Crystal, Space group, Case, measured, Method, Remark, ω_max(Γ) [cm^-1]
Sc2LaNi, "P4mm, tetragonal", -, -, PBEsol, without LO-TO splitting, 213
Rb2CdGeSe4, I-42m, on the lattice of K2CdGeSe4, -, PBEsol, without LO-TO splitting, 271
LaAlSi, I41md, -, "highest zone-centre phonon 422 cm⁻¹ (body-centered tetragonal, LaPtGe-type, single crystal, 300 K, polarized Raman spectroscopy)", PBEsol, without LO-TO splitting, 426
Ta2NbVS8, "Pmm2, orthorhombic", -, -, rVV10, without LO-TO splitting, 382
Co4Zn, "I4/m, tetragonal", under 8 GPa, -, PET-OMat-S (machine-learned potential), without LO-TO splitting, 277
CuGeSbTe, "R3m, rhombohedral", "[0001], [11-20] shear strain component = +1.2%", -, PET-OMAD-S (machine-learned potential), without LO-TO splitting, 231
HgZnSeTe, "I2_12_12_1, orthorhombic", under 8 GPa, -, HSE06, without LO-TO splitting, 258
K2HSCl, "P2_1/m, monoclinic", -, -, r2SCAN, without LO-TO splitting, 2667